Calculated properties

1. PbAlIn2Sr2 (P3m1), +1.2% strain applied along the [1-100] axis: DFT (LDA) density of states within about 0.2 eV of the Fermi level 0.460 states/eV per atom, energy relative to the unstrained cell 0.673 meV/atom, uniaxial stress, positive in tension 0.534 GPa
2. Cd2PbS3 (Cmmm): PET-OMat-S (machine-learned potential) (remark: without LO-TO splitting) top optical phonon 282 cm⁻¹
3. HgS (P63mc): DFT-HSE06 computed smallest direct gap 0.405 eV [measured: HgS (α (cinnabar, hexagonal), P3121): band gap = 2.0 eV]
4. ZnHgS2 (P3m1), on the lattice of CdHgS2: optB88-vdW shear modulus (Hill average) 17.13 GPa, Young's modulus (Hill average) 43.59 GPa, elastic constant C11 52.07 GPa, elastic constant C12 21.57 GPa, elastic constant C13 16.68 GPa
5. Li7InO4 (C2/m): SevenNet-0 (machine-learned potential) lowest optical phonon at the zone centre (negative if imaginary) -155.0 cm⁻¹
6. Be3La2Sb4 (P-6m2): PET-MAD-S 1.6 (machine-learned potential) elastic constant C44 15.49 GPa
7. Sn3SO6 (Cmcm), at p = 2 GPa: rSCAN computed smallest direct gap 2.453 eV
8. violarite (Ni2FeS4) (Fd-3m): DFT-PBEsol volume 14.1 Å³ per atom [measured: volume = 15.14 Å³/atom (diffraction)]
9. Ta2Nb3TiC6 (Pm), -3.6% uniaxial strain along [010]: DFT-r2SCAN volume 10.8 Å³ per atom
10. Fe (I4/mmm), +1.6% uniaxial strain along [100], other dimensions held: DFT (LDA) computed band gap 0.00 eV [measured: unstrained Fe (phase not stated): band gap = 0 eV (a metal, no gap)]
11. ordered Sn1.5Ge3.5C (Cm): PET-OMAD-S (machine-learned potential) volume 21.2 Å³ per atom
12. AlInO3 (P63/mmc), -0.5% strain applied along the [0001] axis: DFT-r2SCAN mean electronic relative permittivity 3.633, long-wavelength refractive index (mean over directions) 1.906, birefringence (extraordinary less ordinary index) -0.063
13. Zr3Ge3N8 (C2): AM05 computed band gap 1.59 eV
14. Ga2Tl2SeTe3 (Cmmm): DFT-PBEsol volume 29.2 Å³ per atom
15. TaScBa2O6 (Pmm2), -3% biaxial strain parallel to (010), zero out-of-plane strain: LAK mean electron mass 0.46 electron masses
16. Gd4Dy6Si17 (Imm2): PBE+U volume 20.0 Å³ per atom
17. ordered As2S1.5Se1.5 (Cm), biaxial ε∥ = -0.75%, (100) plane: MACE-MPA-0+D3(BJ) (machine-learned potential) energy relative to the unstrained cell 0.561 meV/atom, mean in-plane stress, positive in tension -0.526 GPa
18. graphite (C) (P63/mmc), biaxial ε∥ = -2.4%, (0001) plane: rev-vdW-DF2 strain normal to the (0001) plane -0.508 %
19. GaInSeTe (R3m): B3LYP (remark: doubtful: the step to a band edge, which was taken from another method's bands, may not hold here) computed band gap 0.72 eV
20. Pt2SSe3 (P2/m): rVV10 computed band gap 0.00 eV
21. Re3O4 (R-3m), at p = 3 GPa: DFT-PBEsol change in volume -0.893 %
22. Ga2CuZr (P4/nmm): DFT-PBEsol computed band gap 0.00 eV
23. ordered W0.75Mo0.25Se2 (Pmm2): GLLB-SC computed band gap 1.28 eV
24. MgZnHf2O6 (R3): DFT-PBEsol mean electron mass 0.41 electron masses
25. tetragonal perovskite TiBaO3, at p = 8 GPa: GW (G0W0 from PBE) computed smallest direct gap 3.343 eV [measured: TiBaO3 (tetragonal, P4mm) at ambient pressure: smallest direct gap = 3.13 eV (single crystal, 298 K, from k^2 extrapolation, optical absorption edge)]
26. lacunar spinel AlMo4S8 (F-43m), at p = 4.5 GPa: WC computed band gap 0.00 eV
27. HfWSiPd (Pmmm), on the lattice of HfWSiGe: DFT-PBE density of states within about 0.2 eV of the Fermi level 0.602 states/eV per atom, mean Fermi velocity 3.411 10⁵ m/s
28. ZnAg3 (Pm-3m): DFT-PBE (remark: doubtful) density of states within about 0.2 eV of the Fermi level 0.268 states/eV per atom, mean Fermi velocity 12.11 10⁵ m/s
29. ordered Ge0.125Si0.875C (R3m): GFN1-xTB (tight binding) hole mass (harmonic mean over directions) 0.883 m_e
30. NbInBa2O6 (P4/mmm), biaxial ε∥ = -0.5%, (001) plane: SevenNet-l3i5 (machine-learned potential) volume 14.9 Å³ per atom
31. Sr2GaSbO6 (Fm-3m), +2% biaxial strain in the (110) plane, other dimensions held: DFT-PBEsol (remark: doubtful) hole mass (harmonic mean over directions) 0.989 m_e
32. InS, sheet, -1.2% uniaxial strain along a shortest lattice vector: DFT-PBEsol ionization potential 6.42 eV